Simulation summary

Task: estimate the HSE06 result for BaAgSbSe3 (space group P2_1/m, #11).
Answer: calculated direct band gap 1.504 eV

Task: estimate the MVS result for the (100) In2GaP2As surface (space group I-4m2, #119) (film thickness 4.1 Å).
Answer: calculated direct band gap 2.047 eV

Task: estimate the HSE06+D3 result for PtSSe (space group Cm, #8).
Answer: calculated direct band gap 0.618 eV

Q: What does TASK give for ordered WSe0.5Te1.5 (space group P2/m, #10)?
A: The calculated direct band gap is 1.198 eV.

Task: estimate the HSE06 result for the (311) RaF2 surface (space group Fm-3m, #225) (film thickness 9.5 Å).
Answer: calculated direct band gap 6.264 eV

Q: What does PBEsol give for the (100) Rb2CaBr4 surface (space group C2/m, #12) (film thickness 12.2 Å)?
A: The calculated direct band gap is 4.159 eV.

Q: What does rVV10 give for a 2D sheet of SnFBr (space group P2_1/m, #11) (2-layer)?
A: The calculated direct band gap is 3.241 eV.

Task: estimate the PBEsol+D3 result for BeH2 (space group I-42d, #122).
Answer: calculated direct band gap 4.965 eV

Task: estimate the LDA result for RbCl2 (space group I4/mmm, #139).
Answer: calculated direct band gap 2.878 eV

Task: estimate the HISS result for MgBeSn2As4 (space group I-4, #82).
Answer: calculated direct band gap 1.553 eV

Q: What does HISS give for the (010) Sr2Ag2ZrS5 surface (space group C2/m, #12) (film thickness 5.8 Å)?
A: The calculated direct band gap is 1.330 eV.

Q: What does HISS give for a slab model of the (110) surface of ordered InP0.5Sb0.5 (thickness ~9 Å, N replacing the outermost P atoms)?
A: The calculated direct band gap is 1.349 eV.

Q: What does N12-SX give for Cs2MgCl4 (space group I4/mmm, #139)?
A: The calculated direct band gap is 6.463 eV.

Q: What does r2SCAN+SOC give for the (100) surface of LuAgTe2 (space group P-421m) (6.9 Å film)?
A: The calculated direct band gap is 1.783 eV.

Task: estimate the HSE06 result for the (110) SrPS4 surface (space group P-1, #2) (film thickness 10.8 Å).
Answer: calculated direct band gap 3.542 eV

Q: What does r²SCAN give for BeCdSe2 (space group I-42d)?
A: The calculated direct band gap is 2.323 eV.

Q: What does PBEsol give for the (10-10) MgCdZnSe3 surface (space group P6_3mc, #186) (film thickness 3.6 Å)?
A: The calculated direct band gap is 2.130 eV.

Task: estimate the HSE06 result for the (110) SrGeN2 surface (space group I-42d, #122) (film thickness 6.0 Å).
Answer: calculated direct band gap 2.741 eV

Task: estimate the HSE06 result for CaWO4 (space group I41/amd).
Answer: calculated direct band gap 6.119 eV

Task: estimate the HSEsol result for a slab model of the (100) surface of CsRbCaCl4 (thickness t ≈ 8 Å).
Answer: calculated direct band gap 5.803 eV

Task: estimate the PBEsol result for the (001) CdAs2 surface (space group P2_1/c, #14) (film thickness 4.1 Å).
Answer: calculated direct band gap 0.830 eV

Q: What does LDA give for Mg2HfO4 (space group C2/m, #12)?
A: The calculated direct band gap is 3.732 eV.

Task: estimate the HSE06 result for the (11-20) surface of ilmenite-type ZnSnO3 (space group R-3) (8.0 Å film).
Answer: calculated direct band gap 3.134 eV
Experimentally, bulk ZnSnO3 (R-3) has a band gap of 3.7 eV (powder, optical absorption).

Task: estimate the r²SCAN result for the (001) surface of α-CsReO4 (space group I41/amd) (7.3 Å film).
Answer: calculated direct band gap 4.688 eV